DFT results

Compound	Space group	Case	Functional	Result	expt.
AgMn2GaTe4	I-42m, tetragonal	at the lattice parameters of AgMn2InTe4	HISS	computed smallest direct gap 2.408 eV; largest spin moment on one atom 4.704 μB	-
Be2Ta	P6/mmm, hexagonal	at the lattice parameters of Be2Zr	r2SCAN	resistivity times mean free path, ρλ (in the basal plane) 19.31 10⁻¹⁶ Ω m²; resistivity times mean free path, ρλ (along c) 7.792 10⁻¹⁶ Ω m²	-
LaGa3O6	Pc, monoclinic	-	PBEsol	formation energy -2.23 eV per atom	-
YCuSi	P4/nmm	-	PET-OMat-S (machine-learned potential)	lowest optical phonon at the zone centre (negative if imaginary) 113.2 cm⁻¹	-
Al2PAs	P-4m2, tetragonal	uniaxial [001] strain of +2.4%	PET-MAD-S 1.6 (machine-learned potential)	energy relative to the unstrained cell 3.175 meV/atom; uniaxial stress, positive in tension 1.978 GPa	-
Ta3ZrW2	P4/mmm, tetragonal	under uniaxial strain of +3% in the [001] direction, other dimensions fixed	r²SCAN+SOC	density of states within about 0.2 eV of the Fermi level 0.924 states/eV per atom; energy relative to the unstrained cell 12.57 meV/atom; uniaxial stress, positive in tension 7.343 GPa	-
AlInN2	P-4m2	+3% uniaxial strain along [100]	r²SCAN+D3(BJ)	volume 12.8 Å³ per atom	-
Ge2Sc2S2Te3	R3m, rhombohedral	-	HISS+SOC	computed smallest direct gap 1.785 eV	-
Al3PAs2	I-4m2, tetragonal	-	PBEsol on HSE06 bands + spin-orbit coupling	hole mobility at 300 K (in the basal plane) 191.4 cm²/(V s); hole mobility at 300 K (along c) 168.1 cm²/(V s); hole mobility at 300 K (in the strained plane, on average) 191.4 cm²/(V s); hole mobility at 300 K (normal to the strained plane) 168.1 cm²/(V s)	-
Ba2CaSrTaNbO9	P3m1, trigonal	-	HSE06	computed band gap 4.68 eV	-
lutetium pyrosilicate	C2/m, monoclinic	(100) plane strained biaxially by +3%	HSE06	computed band gap 6.41 eV	unstrained Lu2Si2O7 (C2/m): optical gap 7.15 eV (10 K, exciton peak in synchrotron VUV luminescence excitation)
Rb4ClBr3	Pm-3m, cubic	-	r2SCAN	density 3.179 g/cm³; mean distance to the nearest neighbour 3.428 Å; lattice constant a 6.857 Å; mean distance from the Rb site to its 6 nearest neighbours 3.428 Å	-